tetragonal Cd2SSe in P-4m2 (under biaxial strain of -1.6% in the (001) plane) was studied in DFT-PBE, where its directional harmonic mean hole mass ⟨1/mh*⟩⁻¹ equals 0.205 mₑ, its strain energy equals 2.202 meV/atom and its mean in-plane stress σ∥ (positive = tensile) equals -0.754 GPa.
Within DFT (r2SCAN), zinc-blende AlAs in F-43m (at 1.5 GPa) is found to have a directional harmonic mean hole mass ⟨1/mh*⟩⁻¹ of 0.272 mₑ.
Within DFT-PBEsol, CaAl2C2 in P-3m1 is found to have a directional harmonic mean hole mass ⟨1/mh*⟩⁻¹ of 0.467 mₑ, a Voigt–Reuss–Hill shear modulus of 112.4 GPa, an isotropic Young's modulus in the Voigt–Reuss–Hill (VRH) scheme of 261.7 GPa, a stiffness matrix element C11 of 305.4 GPa and a stiffness matrix element C12 of 63.96 GPa.
Within DFT-PBEsol, the cadmium telluride CdTe (under biaxial strain of +1% in the (001) plane) is found to have a directional harmonic mean hole mass ⟨1/mh*⟩⁻¹ of 0.126 mₑ, a Voigt–Reuss–Hill shear modulus of 14.14 GPa, an isotropic Young's modulus in the Voigt–Reuss–Hill (VRH) scheme of 38.01 GPa, a strain energy of 0.816 meV/atom and a mean in-plane stress σ∥ (positive = tensile) of 0.396 GPa. In experiments on unstrained CdTe (F-43m), the hole mass is 0.72 mₑ (of the heavy hole), the shear modulus is 13.9 GPa (polycrystal) and the Young's modulus is 38.4 GPa.
rhombohedral potassium zinc arsenide K4ZnAs2 in R-3m was studied in DFT (r2SCAN) (remark: doubtful), where its directional harmonic mean hole mass ⟨1/mh*⟩⁻¹ equals 2.287 mₑ.
Within DFT (r2SCAN), trigonal B2NP in P3m1 is found to have a directional harmonic mean hole mass ⟨1/mh*⟩⁻¹ of 0.313 mₑ.
trigonal yttrium scandium gallium nitride YScGaN3 in P3m1 was studied in DFT-PBEsol, where its directional harmonic mean hole mass ⟨1/mh*⟩⁻¹ equals 0.629 mₑ, its Voigt–Reuss–Hill shear modulus equals 79.94 GPa, its isotropic Young's modulus in the Voigt–Reuss–Hill (VRH) scheme equals 210.9 GPa, its stiffness matrix element C11 equals 347.2 GPa and its stiffness matrix element C12 equals 140.1 GPa.
Within DFT-PBEsol, rock-salt BaTe in Fm-3m is found to have a directional harmonic mean hole mass ⟨1/mh*⟩⁻¹ of 0.364 mₑ, a Voigt–Reuss–Hill shear modulus of 17.87 GPa, an isotropic Young's modulus in the Voigt–Reuss–Hill (VRH) scheme of 45.25 GPa, a stiffness matrix element C11 of 78.72 GPa and a stiffness matrix element C12 of 8.99 GPa.
Within DFT (r2SCAN), tetragonal magnesium zinc oxide MgZnO2 in P4/mmm ([001]–[100] shear strain: +3%) (remark: doubtful) is found to have a directional harmonic mean hole mass ⟨1/mh*⟩⁻¹ of 0.765 mₑ.
tetragonal Al2BP3 in I-4m2 (under uniaxial strain of -0.5% in the [100] direction) was studied in DFT (r2SCAN), where its directional harmonic mean hole mass ⟨1/mh*⟩⁻¹ equals 0.345 mₑ.
Within DFT (r2SCAN), B1 CaS is found to have a directional harmonic mean hole mass ⟨1/mh*⟩⁻¹ of 0.511 mₑ.
cubic Rb2S (under biaxial strain of +0.8% in the (001) plane) was studied in DFT-PBE (remark: doubtful), where its directional harmonic mean hole mass ⟨1/mh*⟩⁻¹ equals 2.941 mₑ.
Within DFT-PBE, cubic BAs (at p = 5 GPa) is found to have a directional harmonic mean hole mass ⟨1/mh*⟩⁻¹ of 0.233 mₑ.
Within DFT-PBEsol, tetragonal cadmium lead sulfide CdPbS2 in P-4m2 is found to have a directional harmonic mean hole mass ⟨1/mh*⟩⁻¹ of 0.778 mₑ.
Within TASK, 2H-LiNbS2 (at p = 12 GPa) is found to have a directional harmonic mean hole mass ⟨1/mh*⟩⁻¹ of 0.449 mₑ.
Within GFN1-xTB (tight binding), zinc-blende BP in F-43m (at 5 GPa) is found to have a directional harmonic mean hole mass ⟨1/mh*⟩⁻¹ of 0.241 mₑ.
hexagonal Na3Sb (under biaxial strain of +2% in the (0001) plane) was studied in DFT (LDA), where its directional harmonic mean hole mass ⟨1/mh*⟩⁻¹ equals 0.179 mₑ, its strain energy equals 4.117 meV/atom and its mean in-plane stress σ∥ (positive = tensile) equals 1.200 GPa.
the lithium fluoride LiF (at p = 12 GPa) was studied in DFT (LDA) (remark: doubtful), where its directional harmonic mean hole mass ⟨1/mh*⟩⁻¹ equals 2.186 mₑ.
Within DFT-PBEsol, trigonal BaAlGeH in P3m1 (under biaxial strain of +2% in the (0001) plane) is found to have a directional harmonic mean hole mass ⟨1/mh*⟩⁻¹ of 0.524 mₑ, a Voigt–Reuss–Hill shear modulus of 37.92 GPa, an isotropic Young's modulus in the Voigt–Reuss–Hill (VRH) scheme of 88.40 GPa, a stiffness matrix element C11 of 114.6 GPa and a stiffness matrix element C12 of 21.12 GPa.
niningerite (MgS) was studied in DFT-PBEsol, where its directional harmonic mean hole mass ⟨1/mh*⟩⁻¹ equals 0.484 mₑ, its Voigt–Reuss–Hill shear modulus equals 54.96 GPa, its isotropic Young's modulus in the Voigt–Reuss–Hill (VRH) scheme equals 133.6 GPa, its stiffness matrix element C11 equals 153.1 GPa and its stiffness matrix element C12 equals 40.97 GPa.
Within DFT (LDA), ScAlN2 in R-3m (+0.8% biaxial strain in the (0001) plane) is found to have a directional harmonic mean hole mass ⟨1/mh*⟩⁻¹ of 0.485 mₑ, a strain energy of 2.205 meV/atom and a mean in-plane stress σ∥ (positive = tensile) of 4.589 GPa.
Within DFT (r2SCAN), tetragonal indium gallium phosphide InGa2P3 in I-4m2 (with the lattice vectors of InAl2P3) is found to have a directional harmonic mean hole mass ⟨1/mh*⟩⁻¹ of 0.215 mₑ.
Within DFT (LDA), cubic scandium nickel antimonide ScNiSb in F-43m (with the lattice vectors of LuNiSb) (remark: doubtful: the gap is so narrow that the bands may be inverted) is found to have a directional harmonic mean hole mass ⟨1/mh*⟩⁻¹ of 0.342 mₑ.
Within DFT (LDA), CaC2-type BaO2 is found to have a directional harmonic mean hole mass ⟨1/mh*⟩⁻¹ of 2.916 mₑ.
the magnesium oxide MgO (+1.6% axial strain along [001] at fixed cross-section) was studied in LAK, where its directional harmonic mean hole mass ⟨1/mh*⟩⁻¹ equals 0.913 mₑ, its strain energy equals 1.955 meV/atom and its σ_uniaxial (tensile > 0) equals 4.554 GPa.
Within MS2, rock-salt CaSe in Fm-3m is found to have a directional harmonic mean hole mass ⟨1/mh*⟩⁻¹ of 0.444 mₑ.
Within DFT (LDA), cubic strontium selenide SrSe in Fm-3m (with the lattice vectors of BaSe) is found to have a directional harmonic mean hole mass ⟨1/mh*⟩⁻¹ of 0.427 mₑ.
cubic potassium silver bismuth chloride K2AgBiCl6 in Fm-3m was studied in DFT-PBEsol, where its directional harmonic mean hole mass ⟨1/mh*⟩⁻¹ equals 0.375 mₑ.
Within DFT-PBEsol, the gallium phosphide GaP (under biaxial strain of -2.4% in the (001) plane) is found to have a directional harmonic mean hole mass ⟨1/mh*⟩⁻¹ of 0.212 mₑ, a Voigt–Reuss–Hill shear modulus of 53.51 GPa, an isotropic Young's modulus in the Voigt–Reuss–Hill (VRH) scheme of 135.4 GPa, a strain energy of 10.93 meV/atom and a mean in-plane stress σ∥ (positive = tensile) of -3.710 GPa. When unstrained GaP (F-43m) is measured, the shear modulus is 56.5 GPa and the Young's modulus is 140 GPa. When unstrained GaP (zincblende, F-43m) is measured, the hole mass is 0.5 m_e (300 K).
Within DFT-PBE, the zinc oxide ZnO is found to have a directional harmonic mean hole mass ⟨1/mh*⟩⁻¹ of 0.404 mₑ. In experiments on ZnO (P63mc), the hole mass is 0.59 m_e (overall value).
cubic potassium silver chloride K3AgCl4 in Pm-3m was studied in PBE+D4 (remark: doubtful), where its directional harmonic mean hole mass ⟨1/mh*⟩⁻¹ equals 1.036 mₑ.
Within DFT (LDA), α-Zr2N2S (under biaxial strain of +2% in the (0001) plane) is found to have a directional harmonic mean hole mass ⟨1/mh*⟩⁻¹ of 0.428 mₑ.